Computed values

With PBEsol, we obtain for In2ScGaZn2O8 [Pm, no. 6] a D_calc of 5.931 g/cc, an average nearest-neighbor distance ⟨d_NN⟩ of 1.994 Å, an a of 5.801 Å, a cell length b of 3.346 Å, a c lattice constant of 8.911 Å and an interaxial angle β in the conventional cell of 102.6 °.
Calculations on Cs2Se3 [Cmc21, no. 36] with PBE yield a D_calc of 4.093 g/cc, an average nearest-neighbor distance ⟨d_NN⟩ of 2.890 Å, an a of 8.123 Å, a cell length b of 11.79 Å, a c lattice constant of 8.519 Å and an average nearest-neighbor distance for selenium atoms of 2.405 Å. In experiments on Cs2Se3 (Cmc21), a = 8.015, b = 11.406, c = 8.282 Å (diffraction, on the paper's own axes).
With PBEsol, we obtain for Bi2TiAlO6 [I4mm] a D_calc of 7.933 g/cc, an average nearest-neighbor distance ⟨d_NN⟩ of 1.945 Å, an a of 5.277 Å, a c lattice constant of 8.850 Å, a mean Al–neighbor distance (5 nearest neighbors) of 1.875 Å and a mean Ti–neighbor distance (5 nearest neighbors) of 1.945 Å.
With PBEsol, we obtain for Tl8C4Te2SeS [R3m, no. 160] a D_calc of 8.517 g/cc, an average nearest-neighbor distance ⟨d_NN⟩ of 2.402 Å, an a of 4.021 Å, a c lattice constant of 85.59 Å, a mean Se–neighbor distance (4 nearest neighbors) of 2.781 Å and a mean S–neighbor distance (4 nearest neighbors) of 2.689 Å.
With PBE, we obtain for GaBAl10N12 [P1] a D_calc of 3.487 g/cc, an average nearest-neighbor distance ⟨d_NN⟩ of 1.834 Å, an a of 5.856 Å, a cell length b of 6.195 Å, a c lattice constant of 7.924 Å and a mean Ga–neighbor distance (4 nearest neighbors) of 1.978 Å.
With r²SCAN, we obtain for BaSr2Ca15 [C2/m, no. 12] a D_calc of 1.849 g/cc, an average nearest-neighbor distance ⟨d_NN⟩ of 3.956 Å, an a of 13.30 Å, a cell length b of 12.01 Å, a c lattice constant of 11.36 Å and an interaxial angle β in the conventional cell of 115.2 °.
Calculations on BiSeI [Pnma] with r²SCAN yield a D_calc of 6.548 g/cc, an average nearest-neighbor distance ⟨d_NN⟩ of 2.889 Å, an a of 8.960 Å, a cell length b of 4.259 Å, a c lattice constant of 11.03 Å and a mean Se–neighbor distance (3 nearest neighbors) of 2.826 Å. In experiments on it, the density is 7.16 g/cm³ (298 K, X-ray) and a = 8.697, b = 4.221, c = 10.574 Å (293 K, diffraction, on the paper's own axes).
Calculations on Zr3VN4 [Cmmm, no. 65] with PBEsol yield a D_calc of 7.141 g/cc, an average nearest-neighbor distance ⟨d_NN⟩ of 2.207 Å, an a of 6.268 Å, a cell length b of 8.909 Å, a c lattice constant of 3.170 Å and a mean Zr–neighbor distance (6 nearest neighbors) of 2.243 Å.
Calculations on Mg3ZnSn2O8 [R-3m, no. 166] with PBE yield a D_calc of 5.090 g/cc, an average nearest-neighbor distance ⟨d_NN⟩ of 2.027 Å, an a of 6.159 Å, a c lattice constant of 15.01 Å, a mean Zn–neighbor distance (6 nearest neighbors) of 2.129 Å and a mean Mg–neighbor distance (6 nearest neighbors) of 2.106 Å.
With PBEsol, we obtain for Sn3Ge3P8 [P-6, no. 174] a D_calc of 3.797 g/cc, an average nearest-neighbor distance ⟨d_NN⟩ of 2.372 Å, an a of 10.48 Å, a c lattice constant of 3.778 Å and a mean P–neighbor distance (3 nearest neighbors) of 2.428 Å.
Calculations on Cr3Si-type Nb3Al with r²SCAN yield a D_calc of 7.286 g/cc, an average nearest-neighbor distance ⟨d_NN⟩ of 2.669 Å, an a of 5.184 Å and a mean Al–neighbor distance (12 nearest neighbors) of 2.898 Å. In experiments on Nb3Al (Pm-3n), the density is 7.3 g/cm³ (A15) and a = 5.186 Å (cubic).
Calculations on HfNbTa4Si12 [I222, no. 23] with r²SCAN yield a D_calc of 8.375 g/cc, an average nearest-neighbor distance ⟨d_NN⟩ of 2.574 Å, an a of 4.812 Å, a cell length b of 8.315 Å, a c lattice constant of 13.21 Å and a mean Hf–neighbor distance (10 nearest neighbors) of 2.729 Å.
With PBE, we obtain for IrRuRh3NiAl6 [Fmmm, no. 69] a D_calc of 8.533 g/cc, an average nearest-neighbor distance ⟨d_NN⟩ of 2.563 Å, an a of 6.042 Å, a cell length b of 8.406 Å, a c lattice constant of 25.21 Å and a mean Ru–neighbor distance (8 nearest neighbors) of 2.593 Å.
Calculations on Sr3CaPb2Ti2O12 [P-4] with PBEsol yield a D_calc of 6.443 g/cc, an average nearest-neighbor distance ⟨d_NN⟩ of 2.084 Å, an a of 5.622 Å, a c lattice constant of 8.195 Å, a mean Sr–neighbor distance (8 nearest neighbors) of 2.685 Å and a mean Ca–neighbor distance (8 nearest neighbors) of 2.634 Å.
With PBEsol, we obtain for SnHf2TiO8 [P3m1, no. 156] a D_calc of 3.212 g/cc, an average nearest-neighbor distance ⟨d_NN⟩ of 1.872 Å, an a of 6.198 Å, a c lattice constant of 10.12 Å, a mean Hf–neighbor distance (4 nearest neighbors) of 1.928 Å and a mean Ti–neighbor distance (4 nearest neighbors) of 1.814 Å.
Calculations on SnSiGe2 [P-4m2, no. 115] with r²SCAN yield a D_calc of 4.894 g/cc, an average nearest-neighbor distance ⟨d_NN⟩ of 2.486 Å, a mean Si–neighbor distance (4 nearest neighbors) of 2.445 Å and a mean Sn–neighbor distance (4 nearest neighbors) of 2.609 Å.